Calculated properties

## BGO (Bi4Ge3O12) (space group I4/mmm), +4.5% uniaxial strain along [110], other dimensions held
HSE06+D3(BJ) results
calculated smallest direct gap: 3.140 eV
median energy of the optical transitions: 7.948 eV
experiment: unstrained Bi4Ge3O12 (eulytite, I-43d): band gap 4.1 eV (298 K, approximate)

## C4H7BrINS2 (space group Cc)
rVV10 results
calculated smallest direct gap: 2.180 eV

## CdMg3Te4 (space group Pmm2)
r2SCAN meta-GGA results
calculated smallest direct gap: 2.455 eV
experiment: CdMg3Te4 (alloy, F-43m): band gap 2.8 eV (film)

## Cs4ZnCdSb2H2 (space group Pm)
PBEsol+D3(BJ) results
calculated smallest direct gap: 1.359 eV

## AlB6Sb7 (space group R3)
r²SCANh results
calculated smallest direct gap: 2.400 eV

## Sc6S2OSe6 (space group Imm2), -3.6% biaxial strain in the (001) plane
HSE06 hybrid DFT results
calculated smallest direct gap: 3.305 eV
energy relative to the unstrained cell: 7.211 meV/atom
mean in-plane stress, positive in tension: -1.075 GPa

## AgCd2InSe4 (space group Cm)
HSE06 hybrid DFT results
calculated smallest direct gap: 0.752 eV

## SrSnSb2O8 (space group C2/m)
QSGW results
calculated smallest direct gap: 5.114 eV

## barium azide (BaN6) (space group P2_1/m)
SOGGA11-X results
calculated smallest direct gap: 6.845 eV

## magnesium aluminum oxide (MgAl2O4) (space group R3m), -3.6% uniaxial strain along [11-20]
HSE06 hybrid DFT results
calculated smallest direct gap: 6.628 eV
energy relative to the unstrained cell: 11.89 meV/atom
uniaxial stress, positive in tension: -11.47 GPa

## Ge2S3Se (space group Pm), on the lattice of Hf2S3Se
N12 results
calculated smallest direct gap: 0.506 eV

## InAl3P3Sb (space group Pmm2), +2% uniaxial strain along [001]
r2SCAN meta-GGA results
calculated smallest direct gap: 1.243 eV

## lithium orthoniobate (Li3NbO4) (space group I-42m)
DD-r²SCANH results
calculated smallest direct gap: 8.674 eV

## Pb2Zn3STe4 (space group R3m)
HSE06 hybrid DFT results
calculated smallest direct gap: 1.065 eV

## Ta2O5 (space group C2/m), +0.8% uniaxial strain along [001]
HSE06 hybrid DFT results
calculated smallest direct gap: 4.900 eV
hole mass (harmonic mean over directions): 1.252 m_e
energy relative to the unstrained cell: -0.052 meV/atom
uniaxial stress, positive in tension: 0.087 GPa
experiment: unstrained Ta2O5 (Amm2): band gap 4.0 eV (powder, diffuse reflectance)

## CdZn3S3Se (space group P3m1)
WC results
calculated smallest direct gap: 0.680 eV

## C5H3Br2N (space group Fmm2)
evGW@r²SCAN results
calculated smallest direct gap: 7.061 eV

## Ba3SrGe2O8 (space group Amm2), +3% shear strain between [100] and [010]
WC results
calculated smallest direct gap: 2.560 eV

## HfSnPt2Se8 (space group P2/m), +0.75% biaxial strain in the (001) plane
HSE06 hybrid DFT results
calculated smallest direct gap: 1.284 eV

## NaScSe2 (space group P3m1)
HSEsol results
calculated smallest direct gap: 3.055 eV
hole mass (harmonic mean over directions): 0.404 m_e

## AlGa4NP4 (space group P1), -2.4% biaxial strain in the (001) plane
DFT (PBEsol) results
calculated smallest direct gap: 1.629 eV

## zinc metasilicate (ZnSiO3) (space group Ibam), +2% uniaxial strain along [001]
DD-r²SCANH results
calculated smallest direct gap: 7.858 eV

## Ge4Se3Te (space group Pm), +0.8% uniaxial strain along [010]
DD-r²SCANH results
calculated smallest direct gap: 1.168 eV

## Zn3SeTe2 (space group Cc)
PBEsol+D3(BJ) results
calculated smallest direct gap: 1.048 eV

## Na2TaBiO6 (space group R3)
HSE06 hybrid DFT results
calculated smallest direct gap: 2.921 eV

## Fr3RbBrCl3 (space group Amm2)
DD-r²SCANH results
calculated smallest direct gap: 7.213 eV
median energy of the optical transitions: 13.73 eV

## silicon dioxide (SiO2) (space group Ama2), at 16 GPa
HSE06 hybrid DFT results
calculated smallest direct gap: 8.546 eV
experiment: SiO2 (P42/mnm) at ambient pressure: optical gap 8.75 eV (single crystal, 290 K, optical absorption threshold)

## Zn6SSe2Te3 (space group Pm)
DFT-LDA results
calculated smallest direct gap: 0.829 eV

## LiVIrAl (space group F-43m)
HSE06 hybrid DFT results
calculated smallest direct gap: 1.189 eV
hole mass (harmonic mean over directions): 0.308 m_e

## C4H5BrClN3 (space group P-1), +4.5% biaxial strain in the (001) plane, other dimensions held
HSE06+D3 results
calculated smallest direct gap: 3.729 eV
hole mass (harmonic mean over directions): 2.970 m_e
energy relative to the unstrained cell: 2.087 meV/atom
mean in-plane stress, positive in tension: 0.777 GPa

## ZnTl3AsSe4 (space group P1), on the lattice of ZnIn3AsSe4
HSE06 hybrid DFT results
calculated smallest direct gap: 0.742 eV

## indium vanadate-V, +1% biaxial strain in the (100) plane
PBE0 results
calculated smallest direct gap: 3.698 eV